Simulation summary

[BEEF-vdW] LaPd2As2 [I4/mmm]: a-axis lattice constant = 4.375 Å, c lattice constant = 10.569 Å
[r²SCAN+D4] cubic Y2O3 [Ia-3]: a-axis lattice constant = 10.589 Å [observed: a = 10.621 Å (cubic)]
[revTPSS] K3Cr2P3S12 [No. 14] (remark: it relaxed far from the starting structure): a-axis lattice constant = 10.038 Å, b lattice parameter = 12.800 Å, c lattice constant = 19.446 Å, beta = 113.54 degrees
[BLYP] perovskite SmCrO3: a-axis lattice constant = 5.651 Å, b lattice parameter = 7.763 Å, c lattice constant = 5.424 Å [observed: a = 5.482, b = 7.632, c = 5.363 Å (orthorhombic perovskite, Pnma setting, powder XRD, on the paper's own axes)]
[PBEsol] LiH [Fm-3m]: a-axis lattice constant = 3.979 Å [observed: a = 4.085 Å (NaCl type, 300 K, 6Li isotope)]
[r2SCAN] Cs2AgF4 [Cmce]: a-axis lattice constant = 14.309 Å, b lattice parameter = 6.450 Å, c lattice constant = 6.450 Å
[RPBE] geikielite (MgTiO3): a-axis lattice constant = 5.139 Å, c lattice constant = 14.202 Å [observed: a = 5.054, c = 13.898 Å (ilmenite, ceramic, hexagonal setting, X-ray diffraction)]
[AM05] NbNi3 [Pmmn]: a-axis lattice constant = 4.191 Å, b lattice parameter = 5.042 Å, c lattice constant = 4.491 Å [observed: a = 4.25, b = 5.11, c = 4.54 Å (diffraction, on the paper's own axes)]
[vdW-DF3-opt2] V2GeC MAX phase: a-axis lattice constant = 2.993 Å, c lattice constant = 12.089 Å [observed: a = 3.003, c = 12.256 Å (powder XRD)]
[SCAN] lithium zinc tin selenide (Li2ZnSnSe4) [No. 7]: a-axis lattice constant = 6.720 Å, b lattice parameter = 7.048 Å, c lattice constant = 10.701 Å, beta = 128.86 degrees [observed: a = 6.685, b = 7.03 Å (single crystal, 296 K, single-crystal X-ray diffraction, on the paper's own axes)]
[rVV10] indium chloride (InCl3) [No. 12]: a-axis lattice constant = 6.498 Å, b lattice parameter = 11.234 Å, c lattice constant = 6.244 Å, beta = 109.92 degrees [observed: a = 6.415, b = 11.09, c = 6.292 Å (229.99 K, X-ray diffraction, on the paper's own axes)]
[revTPSS] pyrite-type MnS2: a-axis lattice constant = 5.987 Å [observed: a = 6.108 Å (C2 (pyrite type), diffraction)]
[r2SCAN] α-SnSe [Pnma]: a-axis lattice constant = 11.673 Å, b lattice parameter = 4.126 Å, c lattice constant = 4.702 Å [observed: a = 11.497, b = 4.151, c = 4.452 Å (powder XRD, on the paper's own axes)]
[BEEF-vdW] D022 VNi3 [I4/mmm]: a-axis lattice constant = 3.547 Å, c lattice constant = 7.252 Å [observed: a = 3.54, c = 7.22 Å (diffraction)]
[r²SCANh] zircon-type ErPO4: a-axis lattice constant = 6.820 Å, c lattice constant = 5.961 Å [observed: a = 6.863, c = 6.007 Å (zircon)]
[PBE] chromium carbide (Cr7C3) [No. 62]: a-axis lattice constant = 4.503 Å, b lattice parameter = 6.899 Å, c lattice constant = 12.072 Å [observed: a = 4.526, b = 7.01, c = 12.142 Å (diffraction, on the paper's own axes)]